DFT results

DFT (PBEsol) predicts that cubic Li₁₆Cu₃₂GaGe₃Si₁₂ in Im3̄m, no. 229 has an E_form of -0.24 eV per atom.

r2SCAN0 gives pyrochlore Sc₂Si₂O₇ in Fd3̄m, no. 227 a mean atomic volume of 8.9 A^3/atom. Experimentally, Sc2Si2O7 (C2/m) has a volume of 11.47 Å³/atom (diffraction).

DFT (PBEsol) predicts that trigonal Zr₃C₂Cl₂ in P3̄m1, no. 164 has an E_form of -1.42 eV per atom.

DFT (r2SCAN) predicts that monoclinic Rb₂NaBiF₆ in P2₁/c, no. 14 has an E_form of -2.84 eV per atom.

DFT (PBEsol) gives tetragonal Hf₄Si₃AsTe₄ in P4̄2m, no. 111 an E_form of -0.78 eV per atom.

hybrid DFT (HSE06) gives VP2 in C2/m a computed E_gap of 0.00 eV.

the Bethe-Salpeter equation (on r2SCAN's bands) predicts that rhombohedral (As₂)(S₆)₂(As₄O₆)₂ in R3̄m, no. 166 has a BSE-calculated electron–hole binding energy of the lowest-lying spin-singlet exciton of 1.851 eV, an energy offset ΔE of the lowest optically bright exciton from the lowest singlet state of 1381 meV, an energy spacing from the lowest singlet exciton (S1) to the first nondark one of 421 meV and an exciton singlet–triplet splitting of 978.3 meV.

DFT (r2SCAN) gives hexagonal Ta₂N in P6₃/mmc, no. 194 an E_form of -0.79 eV per atom. Experimentally, Ta2N (phase not stated) has a formation enthalpy of -0.9359 eV/atom (298 K).

hybrid DFT (HSE06) gives rhombohedral ZnGaAsS in R3m, no. 160 an electron Fermi-surface complexity factor calculated with the HSE06 hybrid functional of 0.9, a minimum eigenvalue of the electron effective mass tensor at the HSE06 level of 0.14 m₀, a HSE06 electron effective mass along the heaviest direction of 0.15 m₀, a smallest HSE06 direct gap between the first and second conduction bands near the band edge of 0.58 eV, an assured HSE06 conduction-band complexity factor of 0.9 and an assured electron DOS mass mde calculated with the HSE06 hybrid functional of 0.14 m₀.

r2SCAN+U predicts that monoclinic Cu₂FeRhO₄ in P2/m, no. 10 has a modulus of elasticity in shear of 47 GPa and a Young modulus of 129 GPa.

hybrid DFT (HSE06) gives orthorhombic Al₂CTe in Pna2₁, no. 33 a computed smallest direct band-gap energy Eg,dir of 2.24 eV.

strained cells' stresses (r2SCAN) gives CdInGaSnO6 in R3 (temperature: 300, bands: hse06, carriers: electrons, doping: 19) a longitudinal (P-wave) modulus fed into AMSET of 278 GPa.

DFT (r2SCAN) predicts that the (201) facet of monoclinic HfSn₃O₈ in P2/m, no. 10 has a surface energy γ of 1.43 J m-2.

DFT (r2SCAN) predicts that tetragonal Li₄RhH₄ in I4/m, no. 87 has a crystal density of 2.81 g/cm^3, a cohesive energy of 2.80 eV per atom and an electronic DOS g(EF) of 0.125 per eV per atom. When Li4RhH4 (I4/m) is measured, the density is 2.707 g/cm³ (tetragonal, single crystal, single-crystal X-ray diffraction).

DFT (r2SCAN) predicts that the (100) facet of orthorhombic ReRuOs in Ama2, no. 40 has a surface energy γ of 3.00 J m-2.

DFT (r2SCAN) predicts that Y3Ge7 in C2/m has a crystal density of 6.13 g/cm^3, a cohesive energy of 4.50 eV per atom and an electronic DOS g(EF) of 0.27 per eV per atom.

DFT (r2SCAN) gives Sc3HfN4 in Pm-3m a minimum over directions of the r2SCAN phonon-limited resistivity ρ at 300 K of 11.18 μΩ cm, a resistivity anisotropy ρ_max/ρ_min (r2SCAN) of 1.00, a Ziman resistivity ρe-ph at T = 77 K (r²SCAN) of 0.59 μΩ cm, a temperature coefficient of resistivity (TCR) due to electron-phonon scattering at 300 K, calculated with r2SCAN of 0.517 % per K, a r2SCAN Drude scattering time τ at 300 K of 17.0 fs and a r2SCAN plasma frequency of 5.08 eV.

r2SCAN+rVV10 predicts that triclinic WRe₂Te₄ in P1̄, no. 2 (temperature: 300) has a lattice contribution to the c-axis thermal conductivity at 300 K from Boltzmann transport theory at the r2SCAN level of 6.36 W/(m K).

DFT (r2SCAN) gives the (221) surface of Ta2VB2 in P4/mbm a surface energy γ of 3.77 J m-2.

DFT (r2SCAN) predicts that TaRe2B in I-4 has a crystal density of 17.75 g/cm^3, a decomposition energy ΔEd (compound minus competing phases) of 202 meV atom⁻¹, a cohesive energy of 7.59 eV per atom and an electronic DOS g(EF) of 0.56 per eV per atom.

r2SCAN+U predicts that tetragonal Ba₂TaVO₆ in I4/mmm, no. 139 has a crystal density of 7.52 g/cm^3 and a decomposition energy ΔEd (compound minus competing phases) of -14 meV atom⁻¹.

DFT (r2SCAN) gives cubic MgHf₃N₄ in Pm3̄m, no. 221 a mean atomic volume of 11.3 A^3/atom.

r2SCAN+rVV10 gives cubic NiCuBe₂ in Fm3̄m, no. 225 an E_form of -0.26 eV per atom.

hybrid DFT (HSE06) gives monoclinic HfZrTa₂O₉ in Pm, no. 6 a computed smallest direct band-gap energy Eg,dir of 4.63 eV, a crystal density of 7.10 g/cm^3 and a decomposition energy ΔEd (compound minus competing phases) of 12 meV atom⁻¹.